First-principles data

C8Hf7Zr (#12)
functional: DFT (PBE)
formation energy per atom: -1.00 eV/atom

Ba2O12PbSnTi4 (#38)
functional: rSCAN
remark: doubtful: it includes the strain energy of another functional's geometry
formation energy per atom: -2.99 eV/atom

Cl2KRb (#123)
functional: r2SCAN+SOC
remark: doubtful: it includes the strain energy of another functional's geometry
formation energy per atom: -2.22 eV/atom

PTa (#109)
functional: DFT (PBEsol)
formation energy per atom: -1.03 eV/atom

GeO8Si3 (#156)
functional: DFT (PBEsol)
formation energy per atom: -2.54 eV/atom

Al3GaIn2N6 (#157)
functional: DFT-LDA
formation energy per atom: -1.02 eV/atom

S8SiSn3 (#12)
functional: MACE-MPA-0+D3(BJ) (machine-learned potential)
formation energy per atom: -0.56 eV/atom

Pt6CoNiSi8 (Cm)
functional: PET-OMat-S (machine-learned potential)
formation energy per atom: -0.63 eV/atom

Hf3ZrSe7Te, sheet
functional: MACE-MPA-0 (machine-learned potential)
formation energy per atom: -1.30 eV/atom

Cl4HfN4Ti3 (#35), 2D form, 1 layer
functional: PBE+D3(BJ)
formation energy per atom: -1.66 eV/atom

C4Hf2NNbTi2 (#44)
functional: DFT (PBEsol)
formation energy per atom: -1.09 eV/atom

AlGaO3 (#8)
functional: DFT (PBE)
formation energy per atom: -2.41 eV/atom

NiAs-type PtSn
functional: DFT (PBEsol)
formation energy per atom: -0.60 eV/atom
lab value: formation enthalpy = -117.2 kJ/mol, or -0.6071 eV/atom (298 K, direct calorimetry)

Cd3HgSe5Zn (#8)
functional: DFT (PBE)
remark: doubtful: it includes the strain energy of another functional's geometry
formation energy per atom: -0.54 eV/atom

LuO7Si2Y (#5)
functional: DFT (PBEsol)
remark: doubtful: it includes the strain energy of another functional's geometry
formation energy per atom: -3.25 eV/atom

Ge2MgO4Sn, 2D form
functional: DFT (PBEsol)
formation energy per atom: -1.40 eV/atom

BiSSbTe2 (#8)
functional: PET-OMAD-S (machine-learned potential)
remark: doubtful: it includes the strain energy of another functional's geometry
formation energy per atom: -0.20 eV/atom

PbCl2-type S2Th (#62)
functional: rSCAN
remark: doubtful: it includes the strain energy of another functional's geometry
formation energy per atom: -2.30 eV/atom
lab value: formation enthalpy = -627.6 kJ/mol (orthorhombic, 298 K)

AgCl4Li3 (#166)
functional: PET-OMat-S (machine-learned potential)
formation energy per atom: -1.60 eV/atom

Mg2SeTe (#31)
functional: rSCAN
formation energy per atom: -1.25 eV/atom

Au2LiMg3 (#164)
functional: r2SCAN meta-GGA
remark: doubtful: it includes the strain energy of another functional's geometry
formation energy per atom: -0.56 eV/atom

AgBrClNa (#160)
functional: PET-OMat-S (machine-learned potential)
formation energy per atom: -1.15 eV/atom

B3In2Sc9Sn (#164)
functional: SevenNet-0 (machine-learned potential)
formation energy per atom: -0.52 eV/atom

AlGaGeO5 (#7)
functional: PBE+D3(BJ)
remark: doubtful: it includes the strain energy of another functional's geometry
formation energy per atom: -2.16 eV/atom

Cs2O (R-3m)
functional: DFT (PBEsol)
remark: doubtful: it includes the strain energy of another functional's geometry
formation energy per atom: -1.05 eV/atom
lab value: formation enthalpy = -346 kJ/mol (anti-CdCl2 type)

Hf3Se5Te (R3), sheet, 1 layer
functional: MACE-MPA-0 (machine-learned potential)
remark: doubtful: it includes the strain energy of another functional's geometry
formation energy per atom: -1.27 eV/atom

rocksalt ClCs (#225)
functional: DFT (PBE)
remark: doubtful: it includes the strain energy of another functional's geometry
formation energy per atom: -1.99 eV/atom
lab value: ClCs (α, cubic): formation enthalpy = -443 kJ/mol, or -2.3 eV/atom

Al2CHf6N (#12)
functional: DFT (PBE)
remark: doubtful: it includes the strain energy of another functional's geometry
formation energy per atom: -0.80 eV/atom

MoSe10Sn2Ti2 (#5)
functional: DFT-LDA
remark: doubtful: it includes the strain energy of another functional's geometry
formation energy per atom: -0.62 eV/atom

Cd2CoMgO6Zn2 (#8)
functional: DFT (PBE)
formation energy per atom: -1.31 eV/atom

NbO8Ti2W (#71)
functional: DFT (PBE)
remark: doubtful: it includes the strain energy of another functional's geometry
formation energy per atom: -2.58 eV/atom

Al3GaO6 (#146)
functional: SevenNet-l3i5 (machine-learned potential)
formation energy per atom: -2.71 eV/atom